| formula | space group | case | observed | method | remark | result |
|---|---|---|---|---|---|---|
| fcc Co | - | no spin | - | PBE | doubtful: it includes the strain energy of another functional's geometry | relative energy (reference: run with ferromagnetic initial moments) 179.3 meV per Co atom |
| CuIn2Al3O8 | #8 | - | - | LDA | - | a 16.76 angstrom; lattice parameter b 3.218 angstrom; c-axis lattice parameter 5.611 angstrom; mass density 5.540 g/cm^3; average nearest-neighbor distance ⟨dNN⟩ 1.873 angstrom; β (conventional cell) 95.83 ° |
| FePtPdNi | Pmmm | +2% uniaxial strain along [010], other dimensions held | - | PBE | - | DOS within ~0.2 eV of EF 0.805 states/eV per atom; ⟨vF⟩ 3.150 10⁵ m/s; spin polarization near EF -57.61 %; largest on-site spin moment 3.310 μ_B; energy relative to the unstrained structure 4.980 meV/atom; σ (uniaxial, tension positive) 5.595 GPa |
| ordered In0.25Ga0.75S | #156 | - | - | PET-MAD-S 1.6+D3(BJ) (machine-learned potential) | without LO-TO splitting | top zone-centre optical mode 352 cm⁻¹ |
| 2H-Si0.5Ge0.5 | - | - | - | GFN1-xTB (tight binding) | - | B0 76 GPa |
| W2SnS6 | P3m1 | - | - | PW91 | - | calculated energy gap 0.00 eV |
| Pt3SeS5 | #156 | +3% biaxial strain in the (0001) plane | - | rev-vdW-DF2 | - | mean atomic volume 18.6 Å3/atom |
| TiPtS4 | #10 | - | - | PBE | doubtful: the gap is so narrow that the bands may be inverted | harmonic mean of the directional hole effective masses 0.414 m₀ |
| CdI2-type VCl2 | - | - | bulk modulus = 22.5 GPa | PBE+D3(BJ) | not the ground state | B0 28 GPa |
| α-Zr | - | +0.5% uniaxial strain along [0001] | unstrained Zr (hcp, P63/mmc): density = 6.57 g/cm³ (293 K); unstrained Zr (α (hexagonal), P63/mmc): a = 3.231, c = 5.148 Å (293 K) | PBE | - | a 3.226 angstrom; c-axis lattice parameter 5.205 angstrom; mass density 6.460 g/cm^3; average nearest-neighbor distance ⟨dNN⟩ 3.200 angstrom; minimum first-shell distance around Zr 3.200 angstrom; maximum distance from Zr to its first-shell neighbors 3.226 angstrom |
| NbZrN2 | P-6m2 | - | - | PBEsol | - | mean atomic volume 11.1 Å3/atom |
| YLuO3 | #156 | -3% biaxial strain in the (0001) plane, other dimensions held | - | r2SCAN | - | harmonic mean of the directional hole effective masses 0.957 m₀; average of the two in-plane principal stresses (tension taken as positive) -14.77 GPa |
| GaAlO3 | #160 | - | GaAlO3 (alloy, R-3c): band gap = 6.45 eV (film, XPS energy-loss onset) | GW (G₀W₀@PBE) | - | calculated energy gap 3.86 eV |
| tetragonal BaNi2As2 | I4/mmm | at 4 GPa | - | PBEsol | - | mean atomic volume 18.5 Å3/atom |
| TaVCo6 | #187 | - | - | SevenNet-l3i5 (machine-learned potential) | without LO-TO splitting | top zone-centre optical mode 290 cm⁻¹ |
| Ta2Nb2CN3 | #123 | at 2 GPa | - | r2SCAN | - | change in cell volume -0.590 % |